cubic aluminum monophosphide, uniaxially strained by +2% along [110], zero transverse strain by r2SCAN meta-GGA → mean nearest-neighbor separation 2.378 Å, minimum distance from P to its nearest neighbors 2.378 Å, largest P–ligand distance in the first coordination shell 2.393 Å
IrZnF6 (space group R-3, #148) by MACE-MPA-0 (machine-learned potential) (remark: without LO-TO splitting) → highest optical phonon frequency at Γ 594 1/cm
Cd2Zn3SSe4 (space group R3m) by HISS → elastic tensor component C13 40.47 GPa, elastic tensor component C33 116.5 GPa, elastic tensor component C44 21.60 GPa, ν_VRH 0.325, polycrystalline P-wave velocity 4.295 km/s, polycrystalline transverse sound velocity 2.189 km/s
fluorite cadmium difluoride by DFT-LDA (remark: without LO-TO splitting) → highest optical phonon frequency at Γ 322 1/cm [expt.: highest zone-centre phonon = 315 cm⁻¹ (300 K, Raman scattering)]